{"formula": "TiSTe", "sg": "P3m1", "xc": "r2SCAN+rVV10", "remark": "without LO-TO splitting", "maximum zone-center phonon frequency (no LO-TO splitting) [cm^-1]": 355}
{"formula": "tellurium dioxide", "sg": "Fdd2", "case": "sheared by +4.5% between the [100] and [010] axes", "experiment": "unstrained TeO2 (alpha-TeO2 tetragonal, P41212): highest zone-centre phonon = 784 cm⁻¹ (single crystal, polarized Raman)", "xc": "DFT (PBEsol)", "remark": "doubtful: it relaxed to a cell whose proportions differ from the given one's by over 8%; without LO-TO splitting", "maximum zone-center phonon frequency (no LO-TO splitting) [cm^-1]": 706}